Compound  Symmetry  System  observed  Method  Remark  Result
In2GaAlP4  P3m1  -  Al0.25Ga0.25In0.5P (alloy, F-43m): band gap 2.25 eV (disordered alloy, at direct-indirect crossover composition)  DFT (PBEsol)  -  calculated maximum gap around the Fermi energy 0.753 eV; calculated energy gap between occupied and unoccupied states 0.753 eV
InPd₆Sb  P4/mmm, #123  -  -  r2SCAN meta-GGA  -  a 5.667 Å; c 3.998 Å
Ti2VS4Te2  C2/m  -  -  HSE06+D3(BJ)  -  calculated energy gap 0.00 eV
GaIn₃O₈Sr₂  R-3m, #166  -  -  r2SCAN meta-GGA  -  bulk modulus B0 133 GPa
In3Ga  Pm-3m  -  -  DFT (PBEsol)  -  bulk modulus B0 49 GPa
PRuS  P2₁/c, #14  -  -  HISS  -  calculated smallest valence-to-conduction band gap at the same k-point 2.194 eV
S₄SnY₅  I4/m, #87  -  -  r2SCAN meta-GGA  -  average volume per atom 23.0 Å³/atom
MgPt2Si2  C2/m  (010) surface, 13.7 Å film  -  r2SCAN+SOC  doubtful: it includes the strain energy of another functional's geometry  surface energy per unit area 2.10 J/m2
MoRuVW(110) surface  F-43m, #216  thickness t = 4.3 Å  -  DFT (PBEsol)  -  work function Φ 4.59 eV
AgP₂ScSe₆  P-31c, #163  two-dimensional crystal, 1-layer-thick film  -  rVV10  -  E_vac − E_CBM 4.16 eV
Rb(001) surface  I4/mmm, #139  thickness t = 5.3 Å  Rb (Im-3m): work function 2.18 eV  HISS  -  work function Φ 1.94 eV
AgBaInP₂(001) surface  C2/m, #12  thickness t = 9.1 Å  -  DFT (PBEsol)  -  calculated energy gap 0.45 eV
Al₃IrRu₂Sc₃  P-62m, #189  neutral vacant Sc site (VSc), simulation box of 27 atoms  -  rSCAN  -  near-Fermi-level density of states (DOS, window half-width ≈ 0.4 eV) 0.558 states/eV per atom
AuPd₃Sb₈(0001) surface  R-3, #148  thickness t = 3.8 Å  -  DFT-LDA  doubtful: it includes the strain energy of another functional's geometry  surface energy per unit area 0.65 J/m2
Ru  R-3m, #166  neutral H interstitial (Hᵢ), simulation box of 36 atoms  -  SOGGA  -  near-Fermi-level density of states (DOS, window half-width ≈ 0.4 eV) 0.862 states/eV per atom
InMgZr₂  I4/mmm, #139  neutral N interstitial (Nᵢ), supercell size: 32 atoms, reference: pure elements  -  r2SCAN-L  doubtful: it includes the strain energy of another functional's geometry  energy of formation -2.54 eV
Ga₂Te₅  Cmc2₁, #36  -  -  rVV10  -  average volume per atom 33.3 Å³/atom
GePtYb(001) surface  Pnma, #62  thickness t = 7.4 Å  -  SevenNet-0 (machine-learned potential)  -  surface energy per unit area 1.07 J/m2
CuHfInSe₄  Imma, #74  Cu-site Cd (CdCu), 1/4 substitution  -  r2SCAN meta-GGA  -  a 7.680 Å; cell parameter along the b axis 7.862 Å; c 11.31 Å; ⟨d⟩ from the doped site to its 4 NNs 2.617 Å; volumetric strain based on volume per atom 2.620 %
HfMg₃N₆Zr₂  C2/m, #12  -  -  r2SCAN meta-GGA  -  shear sound speed (polycrystalline) 4.679 km s⁻¹; Debye temperature from elastic constants 685.6 K
AgS₂  Fmmm, #69  two-dimensional crystal, 3 monolayers  -  DFT-LDA  -  work function Φ 5.50 eV
AlCuIrTi  F-43m, #216  Ir-site Co (CoIr), 1/8 substitution  -  HSE06 hybrid DFT  doubtful: it includes the strain energy of another functional's geometry  substitution energy 2.12 eV
NbPt2Pd6  C2/m  (001) surface, 5.9 Å film  -  r2SCAN+D3(BJ)  -  work function Φ 5.00 eV
LiAgGa2Se4  I-4  Te substituting for Se, 1 in 20  undoped Li0.5Ag0.5GaSe2 (alloy, I-42d): band gap 2.2 eV  DFT (PBEsol)  -  calculated maximum gap around the Fermi energy 1.187 eV; calculated energy gap between occupied and unoccupied states 1.187 eV
HfIn₂O₅(001) surface  Cmcm, #63  thickness t = 10.7 Å  -  MVS  -  E_vac − E_VBM 6.07 eV
Cd₂K₂O₄Sr  C2/m, #12  K-site Ba (BaK), 1/6 substitution  -  HSE06 hybrid DFT  doubtful: it includes the strain energy of another functional's geometry  substitution energy -1.47 eV
FrCs3CuBr3  Amm2  -  -  DFT (PBEsol)  -  E_f -1.24 eV/atom
Ge₅Se₃SnTe₃  Cm, #8  neutral vacant Ge site (VGe) (site 1 of 5), supercell size: 36 atoms, reference: pure elements  -  HSE06 hybrid DFT  doubtful: it includes the strain energy of another functional's geometry  energy of formation 0.78 eV
L12 Pt₃Sn(111) surface  Pm-3m, #221  thickness t = 6.9 Å  -  r2SCAN+SOC  -  calculated energy gap 0.00 eV
CMgScZr₂  P4/mmm, #123  C-site N (NC), 1/6 substitution  -  MACE-MPA-0 (machine-learned potential)  -  substitution energy -2.31 eV
NiRuSi₂Ta₂(11-20) surface  R3m, #160  thickness t = 4.1 Å  -  SCAN+rVV10  -  E_vac − E_CBM 4.34 eV
N₄Nb₂VZr(100) surface  Imm2, #44  thickness t = 7.4 Å  -  r2SCAN meta-GGA  -  surface energy per unit area 2.65 J/m2